Calculated properties

Crystal & Space group & Case & Theory & Remark & Result & experimental value \\
\hline
InAl2P2As & P3m1 & Sn substituting for In, 1 in 4 & HSE & - & calculated width of the largest electronic gap close to EF 1.810 eV; calculated energy separation between the highest filled and lowest empty states 0.000 eV & - \\
ordered W0.5Mo0.5S0.75Se1.25 & P3m1 & Mo-site vanadium (site 1 of 2), substitution level 1/6 & PBE+D3(BJ) & - & calculated width of the largest electronic gap close to EF 0.284 eV; calculated energy separation between the highest filled and lowest empty states 0.000 eV & - \\
Mg2AlN2I & I-4m2 & - & HSE03 & - & calculated width of the largest electronic gap close to EF 2.731 eV; calculated energy separation between the highest filled and lowest empty states 2.731 eV & - \\
Sn4Ge2Se3Te3 & Pm & - & RPBE & - & calculated width of the largest electronic gap close to EF 0.346 eV; calculated energy separation between the highest filled and lowest empty states 0.346 eV & - \\
InAlO3 & R32 & neutral O vacancy (next to 2 Al and 2 In), 40-atom cell & PBE+D3(BJ) & - & calculated width of the largest electronic gap close to EF 2.174 eV; calculated energy separation between the highest filled and lowest empty states 2.174 eV & - \\
rh-In2O3 & - & In-site Si, substitution level 1/12 & GGA-PBEsol & - & calculated width of the largest electronic gap close to EF 0.965 eV; calculated energy separation between the highest filled and lowest empty states 0.000 eV & undoped In2O3 (corundum type, R-3c): band gap 3.0 eV (approximate) \\
ordered Ga0.75Al0.25As & Amm2 & - & GGA-PBEsol & - & calculated width of the largest electronic gap close to EF 0.627 eV; calculated energy separation between the highest filled and lowest empty states 0.627 eV & Ga0.75Al0.25As (alloy, F-43m): band gap 1.81 eV (film, 300 K, direct, reflectivity) \\
BiSbSTe2 & - & neutral S vacancy (next to 2 Bi and 4 Sb) in a sheet, 20-site supercell & HSE & - & calculated width of the largest electronic gap close to EF 0.826 eV; calculated energy separation between the highest filled and lowest empty states 0.543 eV & - \\
ordered NaBr0.75Cl0.25 & Pm-3m & Br-site Te, 8.33% Te doping & r2SCAN+rVV10 & - & calculated width of the largest electronic gap close to EF 2.982 eV; calculated energy separation between the highest filled and lowest empty states 0.626 eV & - \\
GaAl2N3 & Cm & - & HSE06@PBE & - & calculated width of the largest electronic gap close to EF 4.628 eV; calculated energy separation between the highest filled and lowest empty states 4.628 eV & GaAl2N3 (alloy, P63mc): band gap 4.87 eV (film, optical transmittance and reflectance) \\
Sn5S3Se7 & P3m1 & - & r2SCAN+D3(BJ) & - & calculated width of the largest electronic gap close to EF 0.862 eV; calculated energy separation between the highest filled and lowest empty states 0.862 eV & - \\
NaBiSSe & R3m & - & r²SCAN & - & calculated width of the largest electronic gap close to EF 1.701 eV; calculated energy separation between the highest filled and lowest empty states 1.701 eV & - \\
Hf2ZrSn3N8 & P1 & neutral Zr antisite on the Sn site (site 2 of 3), 28-site supercell & HSE03 & - & calculated width of the largest electronic gap close to EF 2.471 eV; calculated energy separation between the highest filled and lowest empty states 2.471 eV & - \\
In2AlN3 & P3m1 & - & r²SCAN & - & calculated width of the largest electronic gap close to EF 0.693 eV; calculated energy separation between the highest filled and lowest empty states 0.693 eV & - \\
TaNbO5 & Pmc21 & neutral Nb-on-Ta antisite, 28-atom cell & HSEsol & - & calculated width of the largest electronic gap close to EF 3.978 eV; calculated energy separation between the highest filled and lowest empty states 3.978 eV & - \\
ordered Ge1.5Si1.5N4 & Cc & Ge-site In (site 3 of 3), substitution level 1/6 & GGA-PBE & doubtful: the moment doesn't fit the electron count, so bands are partly filled on this k-mesh & calculated width of the largest electronic gap close to EF 2.616 eV; calculated energy separation between the highest filled and lowest empty states 0.000 eV & - \\
Cd6S5Se & P3m1 & neutral Cd vacancy (site 4 of 6), 36-site supercell & r²SCAN & - & calculated width of the largest electronic gap close to EF 1.402 eV; calculated energy separation between the highest filled and lowest empty states 0.000 eV & - \\
ordered Mg2Hf0.5Ti0.5O4 & P2221 & neutral O vacancy (site 2 of 4), 28-site supercell & B3LYP & - & calculated width of the largest electronic gap close to EF 3.142 eV; calculated energy separation between the highest filled and lowest empty states 2.085 eV & - \\
2H-SiC & P63mc & - & HSE06@PBE & - & calculated width of the largest electronic gap close to EF 3.223 eV; calculated energy separation between the highest filled and lowest empty states 3.223 eV & band gap 3.33 eV (2H, indirect, exciton gap) \\
alpha-AlF3 & - & neutral H interstitial, 32-site supercell & r²SCAN & - & calculated width of the largest electronic gap close to EF 4.494 eV; calculated energy separation between the highest filled and lowest empty states 4.494 eV & undoped AlF3 (R-3c): band gap 11.0 eV (approximate value) \\
Ba3CdF8 & Pm & neutral F vacancy (site 6 of 8), 24-atom cell & GGA-PBEsol & - & calculated width of the largest electronic gap close to EF 3.894 eV; calculated energy separation between the highest filled and lowest empty states 0.000 eV & - \\
HfSnO4 & Cmmm & +3% (001) epitaxial strain, {001} in tetragonal indexing & WC & - & calculated width of the largest electronic gap close to EF 1.700 eV; calculated energy separation between the highest filled and lowest empty states 1.700 eV & - \\
ordered Cd0.8Zn0.2Te & Cm & - & HSE06@PBE & - & calculated width of the largest electronic gap close to EF 1.347 eV; calculated energy separation between the highest filled and lowest empty states 1.347 eV & Cd0.8Zn0.2Te (alloy, F-43m): band gap 1.57 eV (300 K, optical transmission cut-on) \\
ZnGa2O4 spinel & - & - & HSE & - & calculated width of the largest electronic gap close to EF 4.350 eV; calculated energy separation between the highest filled and lowest empty states 4.350 eV & - \\
B2AsSb & R3m & Sb-site Sn, substitution level 1/7 & GGA-PBEsol & - & calculated width of the largest electronic gap close to EF 0.597 eV; calculated energy separation between the highest filled and lowest empty states 0.000 eV & - \\
ordered Sn0.5Ge0.25Si0.25O2 & Cmmm & - & WC & - & calculated width of the largest electronic gap close to EF 0.806 eV; calculated energy separation between the highest filled and lowest empty states 0.806 eV & - \\
ordered In0.25Ga0.75Se & P3m1 & neutral Se vacancy (site 2 of 4), 32-site supercell & HSE06@PBE & doubtful & calculated width of the largest electronic gap close to EF 0.616 eV & - \\
MoS2 & - & Mo-site Re in a sheet, 8.33% Re doping & TPSS & doubtful: the cells may differ in a second way, such as a distortion that only some of them made, so their differences needn't come from the stated change & calculated width of the largest electronic gap close to EF 1.597 eV & - \\
ordered Sn0.2Si0.8C & R3m & neutral Si vacancy (site 2 of 4), 40-site supercell & GGA-PBEsol & - & calculated width of the largest electronic gap close to EF 0.454 eV; calculated energy separation between the highest filled and lowest empty states 0.000 eV & - \\
ordered WS1.2Se0.8 & Cm & neutral interstitial Se, 30-site supercell & HSE06@PBE & - & calculated width of the largest electronic gap close to EF 1.433 eV; calculated energy separation between the highest filled and lowest empty states 1.433 eV & - \\
ordered Hf0.75Zr0.25O2 & Pmm2 & - & GGA-PBE & - & calculated width of the largest electronic gap close to EF 4.426 eV; calculated energy separation between the highest filled and lowest empty states 4.426 eV & - \\
Ga3Te2Se & Cm & - & r2SCAN+D3(BJ) & - & calculated width of the largest electronic gap close to EF 1.000 eV; calculated energy separation between the highest filled and lowest empty states 1.000 eV & Ga3Te2Se (alloy, C2/m): band gap 1.78 eV (nanostructure, room-temperature photoluminescence) \\